Benchmark for NaPrTiO4 (P4/nmm)

Lattice constant c. Calculations give 12.9 Å with PBEsol. Experiment gives 12.94 Å (single crystal, single-crystal X-ray diffraction).

Lattice constant a. Calculations give 3.711 Å with PBEsol. Experiment gives 3.769 Å (single crystal, single-crystal X-ray diffraction).